Simulation summary

At the GW (G₀W₀@PBE) level, trigonal Hf1 S4 Sn1 (No. 156) shows a theoretical lowest direct band-gap energy E_dir of 2.659 eV.
At the PW91 level, tetragonal Co3 Fe4 Ni1 (No. 123) (remark: doubtful: it includes the strain energy of another functional's geometry) shows a formation energy of -0.02 eV per atom.
At the PBE level, In4PAs3 (Pmm2) shows an atomic volume of 28.7 Å³/atom.
According to PBEsol, cubic Cl6 Cs2 Sn1 (No. 225) (at 1 GPa) has a theoretical electronic band gap of 2.46 eV. In the lab, Cl6 Cs2 Sn1 (Fm-3m) at ambient pressure shows an optical gap of 4.53 eV (powder, diffuse reflectance).
According to MACE-MPA-0 (machine-learned potential), tetragonal O2 Pb1 Sn1 Te1 (No. 107) has an atomic volume of 20.6 Å³/atom.
At the PBEsol level, hexagonal Ru3 Si2 Y1 (No. 191) (+3% biaxial strain in the (10-10) plane, other dimensions held) shows an average nearest-neighbour interatomic distance of 2.574 Å, a minimum first-shell distance around Si of 2.450 Å and a d_max from Si to its first coordination shell of 2.468 Å.
At the r²SCAN+rVV10 level, tetragonal C2 Hf1 Ta1 (No. 115) shows a D(E) averaged from about 0.2 eV below to about 0.2 eV above EF of 0.303 states/eV per atom and an average electron speed at the Fermi level of 6.421 10⁵ m/s.
According to PBEsol, monoclinic Cd7 Hg1 S8 (No. 8) (+2% biaxial strain in the (010) plane) has an E(ε) − E(0) of 4.719 meV atom⁻¹ and a mean biaxial stress (tension positive) of 1.662 GPa.
At the rigid-ion Morse (force field) level, monoclinic O4 Si1 Ti1 (No. 3) (+2.25% uniaxial strain along [010], other dimensions held) shows an E(ε) − E(0) of 1.245 meV atom⁻¹ and an applied uniaxial stress (σ > 0 for tension) of 1.157 GPa.
At the TPSS level, rhombohedral Ba1 Fe2 O6 Ti1 (No. 146) shows a magnetization M of 0.00 μB per atom.
According to PBEsol, Al2PAs (Cc) has a smallest separation between any aluminum atom and another atom of 2.372 Å.
At the PW91 level, tetragonal Ba1 Ca1 O6 Ti2 (No. 123) (-1% uniaxial strain along [001]) shows a theoretical electronic band gap of 1.80 eV.
According to WC, LaLuO3 (P3m1) has an orientationally averaged effective hole mass (harmonic average) of 1.138 mₑ.
At the PET-OMat-S (machine-learned potential) level, Nb3Mn3Al2 (R3m) shows a lowest optical phonon frequency at Γ (imaginary shown as negative) of 116.9 cm-1.
According to PET-OMat-S (machine-learned potential), tetragonal Fe1 Na1 Nb2 O6 (No. 123) has an atomic volume of 12.9 Å³/atom.
According to r²SCAN, a 2D sheet of Co1 F2 has a highest spin moment of any atom of 2.756 μB.